DFT results

| Compound | Space group | System | experiment | Method | Remark | V/N [Å³/atom] |
|---|---|---|---|---|---|---|
| AlGaP2 | P3m1 | - | - | MACE-MPA-0 (machine-learned potential) | - | 20.9 |
| ZrSc2As2S2 | Pmmm | -3% biaxial strain in the (010) plane | - | PBEsol | - | 19.6 |
| NbTaAl2O8 | Cm | -3% biaxial strain in the (001) plane | - | PET-MAD-S 1.6+D3(BJ) (machine-learned potential) | - | 11.6 |
| Sn2GeSiO8 | Pm | +1.5% biaxial strain in the (001) plane | - | SevenNet-0+D3(BJ) (machine-learned potential) | - | 10.7 |
| SnTiBa2O6 | P4/mmm | at 5 GPa | - | PET-MAD-S 1.6 (machine-learned potential) | - | 13.1 |
| In2AsSb | P-4m2 | - | - | PET-OMat-S (machine-learned potential) | - | 33.0 |
| MgLi2SiGe2 | R3m | - | - | PBE | - | 19.0 |
| CrMo5W2N8 | Pm | - | - | PBEsol | - | 9.7 |
| Ga2Si2O7 | C2/c | - | - | MACE-MPA-0 (machine-learned potential) | - | 11.4 |
| W7Ta | C2/m | - | - | GFN1-xTB (tight binding) | - | 16.7 |
| ZnMnS2 | Cm | - | - | PBEsol | - | 19.5 |
| Ni5Co6Rh | P3m1 | - | - | PBE | - | 11.3 |
| Ti2NbN3 | P-3m1 | - | - | PBE | - | 10.0 |
| ReNaO4 | I41/a | - | - | SevenNet-l3i5 (machine-learned potential) | - | 14.9 |
| AuAgMg2 | P4/mmm | - | - | MACE-MPA-0 (machine-learned potential) | - | 18.2 |
| chalcopyrite CuGaSe2 | I-42d | +3% uniaxial strain along [110] | unstrained CuGaSe2 (I-42d): volume 21.76 Å³/atom (293 K, diffraction) | CHGNet 0.3.0 (machine-learned potential) | - | 22.6 |
| HfF2I2 | Cmmm | at 1.5 GPa | - | vdW-DF-C09 | - | 29.1 |
| NiMn3LuB | P6/mmm | - | - | PBE | - | 13.0 |
| B4PN3 | P-43m | - | - | GFN1-xTB (tight binding) | - | 7.4 |
| A-type Lu2O3 | P-3m1 | +0.75% biaxial strain in the (0001) plane | unstrained Lu2O3 (I213): volume 13.94 Å³/atom (diffraction) | LAK | - | 13.2 |
| MoTaN2 | P-6 | +1% uniaxial strain along [11-20] | - | PET-OMat-S (machine-learned potential) | - | 11.2 |
| Sc2Lu2Si3 | P-6m2 | - | - | PBE | doubtful: the cell isn't fully relaxed | 25.1 |
| wurtzite CdS | P63mc | +1.5% biaxial strain in the (0001) plane | unstrained CdS (P63mc): volume 25.12 Å³/atom (diffraction) | PBE | - | 26.6 |
| BaSrZrTiO6 | P4/n | - | - | rigid-ion Morse (force field) | doubtful | 13.4 |
| In5As2Sb3 | R3m | - | - | PET-OMat-S (machine-learned potential) | - | 33.7 |
| anatase-type ZrO2 | I41/amd | +3% uniaxial strain along [001] | unstrained ZrO2 (P21/c): volume 11.74 Å³/atom (diffraction) | LDA | - | 14.0 |
| PbCdCa | P-62m | - | - | PET-OMat-S (machine-learned potential) | - | 28.9 |
| Co3PtSi8 | Cmmm | at 4 GPa | - | PBE | - | 13.3 |
| VW | Cmmm | -2% biaxial strain in the (001) plane | - | revPBE | - | 14.8 |
| K6Si2O7 | P21/c | +1.5% biaxial strain in the (100) plane | unstrained K6Si2O7 (P21/c): volume 17.05 Å³/atom (diffraction) | PBE | - | 18.1 |
| Mg3Cd2O5 | I4/mmm | - | - | PBEsol+U | - | 11.2 |
| LiYOS | P3m1 | - | - | MACE-MPA-0 (machine-learned potential) | - | 18.1 |